At the DFT (PBE) level, TlCsCl<sub>3</sub> [Fm-3m] shows a hole mass (harmonic mean over directions) of 0.650 m_e.
At the LDA (VWN) level, WSSe [R3m] ((0001) biaxial strain, ε = +1.5%) shows a calculated smallest direct gap of 1.606 eV. Measurements on WSSe (alloy, P63/mmc) find an optical gap of 1.77 eV (1 layer, micro-photoluminescence peak).
According to DFT-LDA, Cd<sub>2</sub>Zn [I4/mcm] has a density of states within about 0.2 eV of the Fermi level of 0.294 states/eV per atom.
At the DFT (PBE) level, YLa<sub>3</sub>O<sub>6</sub> [P3m1] (under uniaxial strain of -2% in the [1-100] direction) shows a lattice constant a of 3.841 Å, a lattice constant c of 12.28 Å, a density of 6.259 g/cm³, a mean distance to the nearest neighbour of 2.361 Å, a shortest distance from La to its first shell of neighbours of 2.325 Å and a longest distance from La to its first shell of neighbours of 2.720 Å.
At the GW (G0W0@PBE) level, HfSiO4 [F-43m] shows a calculated smallest direct gap of 7.063 eV.
According to DFT-LDA, a 2D sheet of Ti<sub>2</sub>STe<sub>2</sub>Se (+0.5% in-plane biaxial strain) has a work function of 5.25 eV.
According to DFT (PBE), half-Heusler NiTiSi (using the VNiSi cell parameters) has a net moment of 0.00 μB/atom.
At the DFT (PBEsol) level, AlLaCaO<sub>4</sub> [I4mm] shows a density of 5.365 g/cm³, a mean distance to the nearest neighbour of 2.042 Å, a lattice constant a of 3.701 Å, a lattice constant c of 12.20 Å and a mean distance from the Ca site to its 9 nearest neighbours of 2.554 Å.